Computed values

formula  symmetry  system  method  remark  result  experiment
YbPO4  I41/a  at 300 K  r²SCAN  -  a-axis phonon thermal conductivity κ_ph 7.3 W m-1 K-1; κ_lat (b axis) 7.3 W m-1 K-1; κ_L,c 4.8 W m-1 K-1  YbPO4 (I41/amd): thermal conductivity 11.71 W/(m K) (polycrystal, 98% dense, 293 K, from thermal diffusivity and specific heat)
Sr3Mg2Cu2As4  P-3m1  at 300 K  r²SCAN  -  lattice contribution to the thermal conductivity 4.0 W m-1 K-1; isotopically pure lattice thermal conductivity 4.1 W m-1 K-1; lattice contribution to the thermal conductivity with 100 nm grains 2.9 W m-1 K-1; phonon thermal diffusivity D_ph 2.4 mm²/s; isochoric heat capacity Cv 1.68 MJ/(m³ K); anharmonic phonon line width in % of frequency (heat-capacity-weighted average) 1.3  -
orthorhombic CuK2P  Cmcm  at 300 K  r²SCAN+rVV10  -  a-axis phonon thermal conductivity κ_ph 2.0 W m-1 K-1; κ_lat (b axis) 1.8 W m-1 K-1; κ_L,c 2.3 W m-1 K-1  -
trigonal Ga2Mn2Se5  P-3m1  at 300 K  r²SCAN+rVV10  -  lattice contribution to the thermal conductivity 2.9 W m-1 K-1; isotopically pure lattice thermal conductivity 3.0 W m-1 K-1; lattice contribution to the thermal conductivity with 100 nm grains 2.1 W m-1 K-1; phonon thermal diffusivity D_ph 1.7 mm²/s; isochoric heat capacity Cv 1.72 MJ/(m³ K); anharmonic phonon line width in % of frequency (heat-capacity-weighted average) 3.3  -
rhombohedral BaNi2P2O8  R-3  at 300 K  r²SCAN+U  -  a-axis phonon thermal conductivity κ_ph 6.2 W m-1 K-1; κ_lat (b axis) 6.2 W m-1 K-1; κ_L,c 2.5 W m-1 K-1  -
monoclinic Ni2LiP3O10  P21/m  at 300 K  r²SCAN+U  -  a-axis phonon thermal conductivity κ_ph 5.9 W m-1 K-1; κ_lat (b axis) 4.6 W m-1 K-1; κ_L,c 6.1 W m-1 K-1  -
tetragonal BiYOS2  P4/nmm  at 300 K  r²SCAN+rVV10  -  lattice contribution to the thermal conductivity 4.7 W m-1 K-1; isotopically pure lattice thermal conductivity 4.7 W m-1 K-1; lattice contribution to the thermal conductivity with 100 nm grains 3.9 W m-1 K-1; phonon thermal diffusivity D_ph 2.7 mm²/s; isochoric heat capacity Cv 1.74 MJ/(m³ K); anharmonic phonon line width in % of frequency (heat-capacity-weighted average) 2.9  -
ZnMnCr4Se8  F-43m  at 300 K  r²SCAN  -  lattice contribution to the thermal conductivity 11 W m-1 K-1; isotopically pure lattice thermal conductivity 11 W m-1 K-1; lattice contribution to the thermal conductivity with 100 nm grains 4.8 W m-1 K-1; phonon thermal diffusivity D_ph 6.0 mm²/s; isochoric heat capacity Cv 1.82 MJ/(m³ K); anharmonic phonon line width in % of frequency (heat-capacity-weighted average) 0.64  -
tetragonal Pb4AgO4Cl  P4/n  at 300 K  r²SCAN+rVV10  -  a-axis phonon thermal conductivity κ_ph 1.6 W m-1 K-1; κ_lat (b axis) 1.6 W m-1 K-1; κ_L,c 0.74 W m-1 K-1  -
rhombohedral CrScS3  R-3  at 300 K  r²SCAN  -  a-axis phonon thermal conductivity κ_ph 8.8 W m-1 K-1; κ_lat (b axis) 8.8 W m-1 K-1; κ_L,c 11 W m-1 K-1  -
tetragonal ordered ZnSn0.5Si0.5As2  I-42m  at 600 K  r²SCAN  -  lattice contribution to the thermal conductivity 7.6 W m-1 K-1; isotopically pure lattice thermal conductivity 7.7 W m-1 K-1; lattice contribution to the thermal conductivity with 100 nm grains 3.9 W m-1 K-1; phonon thermal diffusivity D_ph 4.3 mm²/s; isochoric heat capacity Cv 1.75 MJ/(m³ K); anharmonic phonon line width in % of frequency (heat-capacity-weighted average) 1.5  -
triclinic NbBiO4  P-1  at 300 K  r²SCAN  -  a-axis phonon thermal conductivity κ_ph 2.0 W m-1 K-1; κ_lat (b axis) 1.9 W m-1 K-1; κ_L,c 1.7 W m-1 K-1  -
perovskite CrGdO3  -  at 600 K  r²SCAN+U  -  lattice contribution to the thermal conductivity 4.5 W m-1 K-1; isotopically pure lattice thermal conductivity 4.5 W m-1 K-1; lattice contribution to the thermal conductivity with 100 nm grains 3.2 W m-1 K-1; phonon thermal diffusivity D_ph 1.3 mm²/s; isochoric heat capacity Cv 3.44 MJ/(m³ K); anharmonic phonon line width in % of frequency (heat-capacity-weighted average) 3.2  -
cubic FeCaBa2O6  Fm-3m  at 600 K  r²SCAN+U  metallic, and in good metals electrons carry most of the heat; the lattice part leaves out scattering by electrons, so may be too high  lattice contribution to the thermal conductivity 2.1 W m-1 K-1; isotopically pure lattice thermal conductivity 2.1 W m-1 K-1; lattice contribution to the thermal conductivity with 100 nm grains 1.6 W m-1 K-1; phonon thermal diffusivity D_ph 0.75 mm²/s; isochoric heat capacity Cv 2.82 MJ/(m³ K); anharmonic phonon line width in % of frequency (heat-capacity-weighted average) 7.4  -
double perovskite NbLa2LiO6  -  at 300 K  r²SCAN  -  a-axis phonon thermal conductivity κ_ph 2.2 W m-1 K-1; κ_lat (b axis) 1.6 W m-1 K-1; κ_L,c 2.2 W m-1 K-1  -
Mg2HgTe3  Cc  at 300 K  r²SCAN+rVV10  -  lattice contribution to the thermal conductivity 1.2 W m-1 K-1; isotopically pure lattice thermal conductivity 1.2 W m-1 K-1; lattice contribution to the thermal conductivity with 100 nm grains 0.70 W m-1 K-1; phonon thermal diffusivity D_ph 0.99 mm²/s; isochoric heat capacity Cv 1.17 MJ/(m³ K); anharmonic phonon line width in % of frequency (heat-capacity-weighted average) 2.8  -
BaY2Te4  Cmcm  at 300 K  r²SCAN+rVV10  -  lattice contribution to the thermal conductivity 1.3 W m-1 K-1; isotopically pure lattice thermal conductivity 1.3 W m-1 K-1; lattice contribution to the thermal conductivity with 100 nm grains 1.0 W m-1 K-1; phonon thermal diffusivity D_ph 1.1 mm²/s; isochoric heat capacity Cv 1.14 MJ/(m³ K); anharmonic phonon line width in % of frequency (heat-capacity-weighted average) 2.2  -
orthorhombic Nd2S3  Pnma  at 300 K  r²SCAN  -  a-axis phonon thermal conductivity κ_ph 2.4 W m-1 K-1; κ_lat (b axis) 3.8 W m-1 K-1; κ_L,c 1.8 W m-1 K-1  thermal conductivity 2.26 W/(m K) (α, 300 K, approximate), thermal conductivity 2.26 W/(m K) (α, 300 K)
Cu2BeSnSe4  I-4  at 300 K  r²SCAN  -  a-axis phonon thermal conductivity κ_ph 6.2 W m-1 K-1; κ_lat (b axis) 6.2 W m-1 K-1; κ_L,c 6.4 W m-1 K-1  -
LiEuP4O12  C2/c  at 600 K  r²SCAN  -  lattice contribution to the thermal conductivity 1.6 W m-1 K-1; isotopically pure lattice thermal conductivity 1.6 W m-1 K-1; lattice contribution to the thermal conductivity with 100 nm grains 1.5 W m-1 K-1; phonon thermal diffusivity D_ph 0.58 mm²/s; isochoric heat capacity Cv 2.80 MJ/(m³ K); anharmonic phonon line width in % of frequency (heat-capacity-weighted average) 4.1  -
triclinic Mo2MnO8  P-1  at 300 K  r²SCAN+U+rVV10  -  a-axis phonon thermal conductivity κ_ph 8.8 W m-1 K-1; κ_lat (b axis) 15 W m-1 K-1; κ_L,c 4.7 W m-1 K-1  -
trigonal Sn2ZrO6  P-31m  at 600 K  r²SCAN  -  a-axis phonon thermal conductivity κ_ph 8.1 W m-1 K-1; κ_lat (b axis) 8.1 W m-1 K-1; κ_L,c 7.2 W m-1 K-1  -
trigonal CeLi3Sb2  P-3m1  at 300 K  r²SCAN  -  lattice contribution to the thermal conductivity 4.8 W m-1 K-1; isotopically pure lattice thermal conductivity 4.8 W m-1 K-1; lattice contribution to the thermal conductivity with 100 nm grains 3.1 W m-1 K-1; phonon thermal diffusivity D_ph 2.9 mm²/s; isochoric heat capacity Cv 1.65 MJ/(m³ K); anharmonic phonon line width in % of frequency (heat-capacity-weighted average) 2.3  -
La3Ga5HfO14  P321  at 300 K  r²SCAN  -  a-axis phonon thermal conductivity κ_ph 1.2 W m-1 K-1; κ_lat (b axis) 1.2 W m-1 K-1; κ_L,c 1.8 W m-1 K-1  -